We ran optB88-vdW on the iridium cobalt palladium silicide Ir2CoPdSi2 (space group P3m1, No. 156) (under biaxial strain of -3% in the (0001) plane, other dimensions fixed) and found that its DOS within ~0.4 eV of EF is 0.612 states/eV per atom, its spin polarization near EF is -22.01 % and its maximum local spin moment is 0.902 μ_B. We ran HSE06+D3(BJ) on Te (space group P2_12_12_1, No. 19) and found that its DOS within ~0.4 eV of EF is 0.392 states/eV per atom. When the Y-Co-Sn compound Y4Co2Sn5 (space group C2/m, No. 12) (under biaxial strain of +1% in the (010) plane, other dimensions fixed) is calculated with HSE06 hybrid DFT, the DOS within ~0.4 eV of EF is 0.434 states/eV per atom, the E(ε) − E(0) is 2.744 meV atom⁻¹ and the mean biaxial stress (tension positive) is 1.829 GPa. We ran DFT (PBEsol) on the Mn-Pt compound MnPt3 (space group P4/mmm, No. 123) (+0.8% (001) biaxial strain) and found that its DOS within ~0.4 eV of EF is 0.904 states/eV per atom, its maximum local spin moment is 3.271 μ_B and its mean biaxial stress (tension positive) is 2.630 GPa. Measurements on unstrained MnPt3 (Pm-3m) find an ordered moment of 3.6 μB (for Mn, 77 K, neutron diffraction with magnetization). When the Ti-Ru-Pt-Zn compound TiRuPtZn (space group I-4m2, No. 119) (same cell size and shape as TiCoPtZn) is calculated with OFR2, the DOS within ~0.4 eV of EF is 0.179 states/eV per atom. We ran DFT (PBEsol) on the Nb-Cu-Ni compound Nb2Cu3Ni (space group P6_3/mmc, No. 194) and found that its DOS within ~0.4 eV of EF is 1.012 states/eV per atom. When ordered Cu5Al0.5In0.5 (space group P-62m, No. 189) (-2% (0001) biaxial strain) is calculated with DFT (PBEsol), the DOS within ~0.4 eV of EF is 0.278 states/eV per atom, the E(ε) − E(0) is 10.00 meV atom⁻¹ and the mean biaxial stress (tension positive) is -6.820 GPa. We ran DFT (PBEsol) on Ag5Te2Se (space group C2/c, No. 15) (-1.2% (001) biaxial strain) (remark: doubtful: the average over energy may be far from the value at the Fermi level itself, and can even change the other way) and found that its DOS within ~0.4 eV of EF is 0.331 states/eV per atom. When BAlPSb (space group Fmm2, No. 42) is calculated with DFT (PBEsol), the DOS within ~0.4 eV of EF is 0.080 states/eV per atom and the E − E(P-4m2 ordering) is -18.79 meV atom⁻¹. We ran MS1 on TiNiSi-type MnCoSi (+1% (001) biaxial strain) and found that its DOS within ~0.4 eV of EF is 0.390 states/eV per atom, its spin polarization near EF is -33.66 % and its maximum local spin moment is 3.213 μ_B. Experimentally, unstrained MnCoSi (Pnma) has an ordered moment of 2.2 μB (powder, for Mn, neutron diffraction). We ran DFT (PBEsol) on the Pu-Al compound Pu3Al (space group P4mm, No. 99) and found that its DOS within ~0.4 eV of EF is 2.464 states/eV per atom and its maximum local spin moment is 3.557 μ_B. We ran DFT (PBEsol) on hexagonal Laves phase Mn2Co3Ge (space group P6_3/mmc, No. 194) (-1.5% (11-20) biaxial strain) and found that its DOS within ~0.4 eV of EF is 1.183 states/eV per atom, its spin polarization near EF is -29.53 %, its maximum local spin moment is 3.280 μ_B, its E(ε) − E(0) is 3.773 meV atom⁻¹ and its mean biaxial stress (tension positive) is -4.033 GPa. When FeCuSi (space group Cmcm) (at 16 GPa) is calculated with HISS, the DOS within ~0.4 eV of EF is 0.186 states/eV per atom and the maximum local spin moment is 2.572 μ_B. When Hf4Nb3C6 (space group R-3m) is calculated with SOGGA11, the DOS within ~0.4 eV of EF is 0.415 states/eV per atom. We ran r²SCAN+rVV10 on CTe2 (space group Ibam) (at 6 GPa) and found that its DOS within ~0.4 eV of EF is 0.348 states/eV per atom. We ran r2SCAN meta-GGA on the Mg-Sc-Ni-Au compound MgSc5Ni3Au3 (space group Imm2, No. 44) (same cell size and shape as MgSc5Cu3Ni3) and found that its DOS within ~0.4 eV of EF is 0.571 states/eV per atom. When CrPt5P (space group P4/mmm) (spins ferromagnetic) is calculated with PBEsol+SOC, the DOS within ~0.4 eV of EF is 0.708 states/eV per atom, the maximum local spin moment is 2.950 μ_B and the maximum magnitude of the site-projected orbital moment is 0.175 μ_B. When the iron aluminum germanide Fe14AlGe (space group Cmmm, No. 65) is calculated with GAM, the DOS within ~0.4 eV of EF is 0.712 states/eV per atom, the spin polarization near EF is -46.28 % and the maximum local spin moment is 2.630 μ_B. We ran DFT (PBEsol) on Mn2AlSi (space group I4/mmm) (spins alternating (100) planes) and found that its DOS within ~0.4 eV of EF is 0.779 states/eV per atom, its maximum local spin moment is 2.015 μ_B and its E − EFM (FM-initialized reference) is 67.74 meV per Mn atom. We ran r²SCAN+SOC on the Mg-Nb-Ir compound Mg3NbIr4 (space group I4/mmm, No. 139) and found that its DOS within ~0.4 eV of EF is 0.256 states/eV per atom and its E − E(P4/mmm ordering) is 24.27 meV atom⁻¹. When HfMn2Ni9 (space group P4/mmm) (-1.5% uniaxial strain along [100]) is calculated with HSE06 hybrid DFT, the DOS within ~0.4 eV of EF is 0.235 states/eV per atom, the spin polarization near EF is -21.26 % and the maximum local spin moment is 3.966 μ_B. When the strontium platinum germanide SrPtGe (space group P2_13, No. 198) is calculated with r2SCAN meta-GGA, the DOS within ~0.4 eV of EF is 0.246 states/eV per atom. We ran GFN1-xTB (tight binding) on TaW3S8 (space group P-6m2) (remark: doubtful: it relaxed to a cell whose proportions differ from the given one's by over 8%) and found that its DOS within ~0.4 eV of EF is 0.287 states/eV per atom, its polycrystalline shear modulus in the Voigt-Reuss-Hill approximation is 29.96 GPa, its polycrystalline Young's modulus (Hill) is 77.46 GPa, its elastic stiffness constant C11 is 190.8 GPa, its elastic stiffness constant C12 is 42.97 GPa and its elastic stiffness constant C13 is 14.37 GPa. We ran DFT (PBEsol) on Sc8Fe3RuPd4 (space group I4/mmm) (+1% uniaxial strain along [001], other dimensions held) and found that its DOS within ~0.4 eV of EF is 0.488 states/eV per atom, its E(ε) − E(0) is 1.018 meV atom⁻¹ and its uniaxial stress (tension positive) is 2.091 GPa. We ran r²SCAN+D3(BJ) on Hf2Ta2Se7Te (space group Pm, No. 6) and found that its DOS within ~0.4 eV of EF is 0.366 states/eV per atom. We ran LDA (VWN) on the Cr-Pt-Ag compound CrPt9Ag2 (space group P4/mmm, No. 123) (ferromagnetic) and found that its DOS within ~0.4 eV of EF is 1.062 states/eV per atom, its spin polarization near EF is 17.48 % and its maximum local spin moment is 2.188 μ_B. When cubic perovskite SrWO3 is calculated with DFT (PBEsol), the DOS within ~0.4 eV of EF is 0.328 states/eV per atom. We ran vdW-DF-cx on C6H12AgN2O8 (space group P-1, No. 2) and found that its DOS within ~0.4 eV of EF is 0.097 states/eV per atom. We ran HSE06 hybrid DFT on the U-Rh-Cd compound U2RhCd8 (space group P4/mmm, No. 123) and found that its DOS within ~0.4 eV of EF is 0.489 states/eV per atom. When NbMoSi2C4 (space group P3m1, No. 156) (P3m1 site ordering, fraction of unlike pairs = 30%) is calculated with mBEEF (remark: doubtful: the average over energy may be far from the value at the Fermi level itself, and can even change the other way), the DOS within ~0.4 eV of EF is 0.419 states/eV per atom. When the yttrium iridium telluride Y4IrTe3 (space group Cmmm, No. 65) (ordered variant in Cmmm) is calculated with DFT (PBEsol), the DOS within ~0.4 eV of EF is 0.613 states/eV per atom. We ran SCAN on the chromium vanadium tungsten nitride CrV2WN4 (space group P3m1, No. 156) (P3m1 site ordering, fraction of unlike pairs = 14%) and found that its DOS within ~0.4 eV of EF is 0.519 states/eV per atom.